DFT results

With r²SCAN+rVV10, we obtain for ordered HgSe0.2S0.8 in P3m1, no. 156 a G of 13 GPa and a modulus of elasticity of 36 GPa. Calculations on YLiSiO4 in P2_1/c, no. 14 with an estimate of Ce³⁺'s light (PBEsol ΔSCF and a learned potential's force constants, scaled to measurement) yield an estimated Ce³⁺ 5d→4f emission energy of 3.44 eV. Calculations on MgCd3O4 in Pm-3m with HSE06 yield a theoretical energy gap of 1.32 eV. With r²SCAN+U+rVV10, we obtain for MnCuLiCl4 in Imma, no. 74 an average volume per atom of 19.5 A^3/atom. Calculations on the ScB4(111) surface in P4/mbm, no. 127 with r²SCAN+rVV10 yield a workfunction of 3.78 eV. With r²SCANh, we obtain for Ge8Si15CS48 in P1, no. 1 a theoretical band gap including spin-orbit coupling of 2.68 eV, a calculated density of 2.62 g/cm3 and a signed distance to the hull of all other phases (positive above) of 98 meV/atom. Calculations on Fe8Ir in R-3 with r2SCAN yield a maximum local magnetic moment of 2.87 μB, a net magnetization of 2.39 T, a Fermi-level spin polarization magnitude of 52 % and an energy change from FM to the most stable non-FM ordering of 122 meV per magnetic atom. With r2SCAN, we obtain for a neutral vacant N site (Va_N) in AgZr3N in Cmcm, no. 63 a vacancy-induced change in total magnetic moment of 0.00 μB. With derived from HSE06, and from the study of doping limits (r²SCAN, against HSE06's band edges), we obtain for CuGeSiP3 in Cm, no. 8 an energy difference between the n-type and p-type doping limits of 1.69 eV. With r2SCAN, we obtain for GaLa3N in Pm-3m, no. 221 a net magnetic moment μ of 0.00 Bohr magnetons per atom. With r2SCAN, we obtain for BeZnGe2N4 in Pc, no. 7 an E_form of -0.51 eV atom⁻¹. With r²SCAN+U, we obtain for MnSr2SbO6 in I4/m, no. 87 a maximum local magnetic moment of 3.34 μB, a net magnetization of 0.37 T and an energy change from FM to the most stable non-FM ordering of 8 meV per magnetic atom. With r²SCANh, we obtain for Sn15Mg16AsO48 in R3, no. 146 (remark: the magnetic order is undecided) a maximum local magnetic moment of 0.17 μB and a net magnetization of 0.01 T. Calculations on CdLa3 in Pm-3m, no. 221 with r2SCAN yield a calculated density of 6.75 g/cm3, an atomization energy per atom of 3.37 eV atom⁻¹ and a density of states at the Fermi level of 1.17 per eV per atom. Calculations on Pd6FeMn in P4/mmm, no. 123 with r2SCAN yield a net magnetic moment μ of 1.16 Bohr magnetons per atom. Calculations on rhombohedral LaOF with r2SCAN yield a single-particle level of the hole polaron measured from the VBM of 2.20 eV, an energy gain upon hole self-trapping of 0.63 eV and a depth of the small hole polaron state localised on oxygen of 2.20 eV. Calculations on Ca(AsF6)2 in P-4m2 with HSE06+D3 yield a theoretical energy gap of 8.21 eV. Calculations on Pb2CaO2Br2 in Pnma, no. 62 with optB86b-vdW yield a calculated density of 6.17 g/cm3 and a signed distance to the hull of all other phases (positive above) of 8 meV/atom. Calculations on NbTiSbO6 in P-1, no. 2 with r2SCAN yield a theoretical energy gap of 2.61 eV. Calculations on Fe8Co2Ga in C2/m with r2SCAN yield a bulk modulus B0 of 175 GPa. Calculations on ilmenite-type MgSnO3 in R-3 with a hybrid's calculation of manganese's light (HSE06 ΔSCF on r²SCAN+U's structure, scaled to measurement) yield an emission energy Eem of Mn²⁺ of 1.94 eV. Calculations on the (100) surface of Y2MgSe4 in Fd-3m with r²SCAN+rVV10 (remark: may be polar) yield a specific surface energy of 0.83 J/m^2. With r2SCAN, we obtain for Au3NaCs3 in C2/m, no. 12 a calculated density of 6.30 g/cm3, a signed distance to the hull of all other phases (positive above) of 12 meV/atom, an atomization energy per atom of 2.23 eV atom⁻¹ and a density of states at the Fermi level of 0.36 per eV per atom. With r²SCAN+U, we obtain for V2HfO6 in Pbcn, no. 60 an E_form of -2.93 eV atom⁻¹.